We ran r2SCAN meta-GGA on Hf1 N5 Nb2 Ta1 Zr1 [Imm2] (shear strain of +3.6% between the [001] and [100] directions) and found that its electronic DOS in a window of about ±0.2 eV centered on the Fermi energy is 0.362 states/eV per atom, its E_strained − E_unstrained is 9.559 meV atom⁻¹ and its shear component of the stress tensor is 7.653 GPa.

When Cl2 Cu2 P2 Sn1 [Fmm2] is calculated with WC, the electronic DOS in a window of about ±0.2 eV centered on the Fermi energy is 0.330 states/eV per atom.

We ran PBE+D3(BJ) on ReSTe [R3m] and found that its electronic DOS in a window of about ±0.2 eV centered on the Fermi energy is 0.751 states/eV per atom and its average electron speed at the Fermi level is 3.197 10⁵ m/s.

When As4 Co4 Sr1 Zr1 [C2/m] (ferromagnetic order) is calculated with GGA-PBEsol, the electronic DOS in a window of about ±0.2 eV centered on the Fermi energy is 0.544 states/eV per atom, the spin polarization near the Fermi level is -5.25 % and the largest local magnetic moment (spin contribution) is 0.672 Bohr magnetons.

We ran PBE+D3(BJ) on IrPtS2Te2 [Cm] and found that its electronic DOS in a window of about ±0.2 eV centered on the Fermi energy is 0.283 states/eV per atom.

When FeF2 (P42/mnm) is measured, the ordered moment is 3.93 μB (rutile, single crystal, for Fe, high-energy nonresonant magnetic x-ray diffraction). We ran GGA-PBEsol on ferrous fluoride [P42/mnm] (remark: not the ground state) and found that its electronic DOS in a window of about ±0.2 eV centered on the Fermi energy is 0.488 states/eV per atom, its spin polarization near the Fermi level is -100 % and its largest local magnetic moment (spin contribution) is 3.585 Bohr magnetons.

We ran DFT-LDA on CuCrNI [R3m] (at 2 GPa) (remark: not the ground state) and found that its electronic DOS in a window of about ±0.2 eV centered on the Fermi energy is 0.546 states/eV per atom, its average electron speed at the Fermi level is 2.492 10⁵ m/s, its spin polarization near the Fermi level is 62.14 % and its largest local magnetic moment (spin contribution) is 3.220 Bohr magnetons.

When In2 N1 Sb1 [P3m1] is calculated with optB88-vdW, the electronic DOS in a window of about ±0.2 eV centered on the Fermi energy is 0.349 states/eV per atom.